First-principles data

Calculations on chalcopyrite CuGaTe₂ with DFT-r2SCAN yield a calculated minimum direct energy gap of 0.71 eV. Experiment gives it a band gap of 1.23 eV (chalcopyrite).

Calculations on SiOS3 [P1] with DFT-HSE06 yield a calculated minimum direct energy gap of 4.00 eV.

With DFT-r2SCAN, we obtain for Rb₂CuI₃ [No. 62] a calculated minimum direct energy gap of 2.58 eV.

Calculations on NaLiTlMgSbSe₄ [No. 186] with DFT-HSE06 yield a calculated minimum direct energy gap of 1.12 eV.

With DFT-HSE06, we obtain for TiSi₆(BH₄)₄F₂₄ [No. 23] a calculated minimum direct energy gap of 4.79 eV.

Calculations on TeO₂ [No. 88] with DFT-PBEsol yield a calculated minimum direct energy gap of 2.38 eV. In the lab, TeO2 (alpha-TeO2 (paratellurite), P41212) shows a smallest direct gap of 3.79 eV (powder, diffuse reflectance spectroscopy).

With DFT-HSE06, we obtain for garnet-type Ca₃Sc₂Ge₃O₁₂ a calculated minimum direct energy gap of 5.54 eV.

Calculations on CoAlO₃ [No. 161] with PBE0 yield a calculated minimum direct energy gap of 4.67 eV, a volumetric mass density of 5.28 g/cm³ and an energy relative to competing phases of 44 meV/atom.

Calculations on BaAg₂SiS₄ [No. 121] with DFT-HSE06 yield a calculated minimum direct energy gap of 2.63 eV, a calculated Eg (with SOC) of 2.05 eV, a volumetric mass density of 4.55 g/cm³ and an energy relative to competing phases of -34 meV/atom. In the lab, it shows a smallest direct gap of 2.7 eV (powder, diffuse reflectance) and a band gap of 2.2 eV (tetragonal).

Calculations on B1 MgO with DFT-r2SCAN yield a calculated minimum direct energy gap of 5.68 eV. Experimentally, it has a band gap of 7.83 eV (rock salt).

Calculations on Cs₅As₃O₁₀ [No. 15] with DFT-HSE06 yield a calculated minimum direct energy gap of 5.40 eV.

With DFT-HSE06, we obtain for Mg2Sc2O5 [Cmcm] a calculated minimum direct energy gap of 5.48 eV.

With DFT-HSE06, we obtain for AgInZrF8 [P-1] a calculated minimum direct energy gap of 4.51 eV, a calculated Eg (with SOC) of 4.35 eV, a volumetric mass density of 5.33 g/cm³ and an energy relative to competing phases of 23 meV/atom.

With r²SCAN+U, we obtain for Rb₂UO₄ [No. 139] a calculated minimum direct energy gap of 2.20 eV.

Calculations on Ga3BN4 [Cm] with DFT-HSE06 yield a calculated minimum direct energy gap of 3.67 eV.

With DFT-HSE06, we obtain for WSi2N4 [P63/mmc] a calculated minimum direct energy gap of 2.99 eV and a calculated Eg (with SOC) of 2.56 eV.